First-principles data

Pb$_{5}$Sn$_{3}$O$_{8}$ (I4mm)
functional: rSCAN
E$_{form}$: -1.40 eV/atom

TaGeNi12Ga2 (I4/mmm), -3% biaxial strain in the (001) plane
functional: r²SCAN
DOS near E$_{F}$ (about ±0.4 eV): 0.714 states/eV per atom
E(ε) − E(0): 15.87 meV per atom
⟨σ$_{∥}$⟩ (tension positive): -8.262 GPa

AlPrBaO$_{4}$ (Cmcm)
functional: HSE06
magnetization M: 0.29 μB per atom

In$_{4}$NP$_{3}$ (Pmm2)
functional: r²SCAN
a: 4.011 Å
unit cell dimension b: 8.088 Å
unit-cell parameter c: 5.625 Å
crystal density: 5.152 g/cc
average nearest-neighbor distance ⟨d$_{NN}$⟩: 2.369 Å

RhKSe$_{2}$ (R$\bar{3}$m), uniaxial [0001] strain of +1%
functional: HSE06
calculated direct gap E$_{g}$,dir: 2.000 eV
E(ε) − E(0): 0.393 meV per atom
longitudinal stress in uniaxial tension (+) or compression (−): 0.615 GPa

Mo$_{6}$Nb$_{5}$Ta (Immm)
functional: PBEsol
DOS near E$_{F}$ (about ±0.4 eV): 0.672 states/eV per atom

Zn$_{3}$AuSr$_{4}$ (Pmm2), under biaxial strain of -2% in the (001) plane
functional: PBEsol
DOS near E$_{F}$ (about ±0.2 eV): 0.743 states/eV per atom
⟨σ$_{∥}$⟩ (tension positive): -0.848 GPa

Cd$_{4}$S$_{3}$ (R$\bar{3}$m)
functional: HSE06
atomic volume: 21.5 Å^3/atom

AuCu2GaS4 (P1)
functional: PET-OMAD-S (machine-learned potential)
atomic volume: 18.6 Å^3/atom

PtPd2Au (P4/mmm), +2% biaxial strain in the (001) plane
functional: r²SCAN
calculated energy band gap: 0.00 eV

weberite-type NbLa$_{3}$O$_{7}$ (Pnma), (100) plane strained biaxially by +2.4%, remaining dimensions unchanged
functional: r²SCAN
orientationally averaged effective hole mass (harmonic average): 3.237 m0
E(ε) − E(0): 13.70 meV per atom
⟨σ$_{∥}$⟩ (tension positive): 5.720 GPa

RuNiCo (P3m1)
functional: SevenNet-0 (machine-learned potential)
remark: without LO-TO splitting
highest optical phonon frequency at Γ: 308 1/cm

rhombohedral MnLa$_{2}$CoO$_{6}$
functional: PBEsol
incompressibility: 180 GPa

CoPt (Amm2)
functional: PBEsol
E$_{form}$: -0.04 eV/atom
measured: CoPt (P4/mmm): formation enthalpy = -25 kJ/mol (thermochemical compilation)

Al$_{7}$NiCo$_{2}$Ru$_{4}$ (C2/m)
functional: PET-OMat-S (machine-learned potential)
atomic volume: 12.8 Å^3/atom

CrSrS$_{2}$ (P4/nmm)
functional: PBEsol
magnetization M: 0.96 μB per atom

Rb2GeH5F (I4mm), on the lattice of Rb2SiH5F
functional: PBEsol
elastic stiffness c33: 27.18 GPa
elastic stiffness c44: 9.93 GPa
ν$_{H}$: 0.296
polycrystalline longitudinal elastic wave velocity v$_{l}$: 3.146 km s⁻¹
speed of sound (shear waves, polycrystal): 1.693 km s⁻¹
Debye temperature (elastic): 229.3 K

FeNi2Au (R-3m), -0.75% biaxial strain in the (0001) plane
functional: CHGNet 0.3.0 (machine-learned potential)
E(ε) − E(0): 1.157 meV per atom
⟨σ$_{∥}$⟩ (tension positive): -1.929 GPa

ordered In$_{0.5}$Al$_{0.5}$Sb (R3m), under biaxial strain of -1% in the (0001) plane
functional: r²SCAN
atomic volume: 31.8 Å^3/atom

CaMnAu2 (Fm-3m)
functional: PBEsol
remark: without LO-TO splitting
highest optical phonon frequency at Γ: 233 1/cm

TlAg$_{2}$CsSe$_{2}$ (P$\bar{3}$m1)
functional: PET-OMat-S (machine-learned potential)
lowest zone-centre optic mode frequency (negative when imaginary): 35.52 1/cm

CoFe8Pd3 (P2/m)
functional: PBEsol
atomic volume: 12.2 Å^3/atom

Cu8Ti3 (C2/m)
functional: TM
DOS near E$_{F}$ (about ±0.4 eV): 0.678 states/eV per atom
spin polarisation near the Fermi level: 4.94 %
maximum spin magnetic moment on a single atom: 0.338 μ_B

wurtzite MgS (P63mc), started as wurtzite
functional: r2SCAN+D4
energy per atom referenced to the P3m1 structure: -6.62 meV per atom

NiPd3 (P4/nmm)
functional: EAM (force field)
elastic stiffness c44: 74.05 GPa
ν$_{H}$: 0.371
polycrystalline longitudinal elastic wave velocity v$_{l}$: 4.599 km s⁻¹
speed of sound (shear waves, polycrystal): 2.081 km s⁻¹
Debye temperature (elastic): 290.6 K

NbAg$_{3}$Se$_{2}$Te$_{2}$ (Fmm2)
functional: HISS
calculated energy band gap: 1.34 eV

TiSn2Pt2S10 (P3m1)
functional: rev-vdW-DF2
E$_{form}$: -0.67 eV/atom

CaO$_{6}$Br$_{2}$ (C2/c)
functional: PBEsol
remark: doubtful: two programs disagree under PBEsol
electron effective mass m*: 0.98 m0

Mo$_{2}$WS$_{3}$Se$_{3}$ (Cm)
functional: r2SCAN+rVV10
calculated energy band gap: 0.99 eV

MgSc2SiN4 (I-42m)
functional: mBJ
orientationally averaged effective hole mass (harmonic average): 3.024 m0

Hg$_{3}$Cd$_{3}$SSe$_{5}$ (Cm)
functional: HSE06
atomic volume: 28.7 Å^3/atom

InPd$_{5}$Zr$_{4}$ (P4/mmm)
functional: BLYP
DOS near E$_{F}$ (about ±0.2 eV): 1.042 states/eV per atom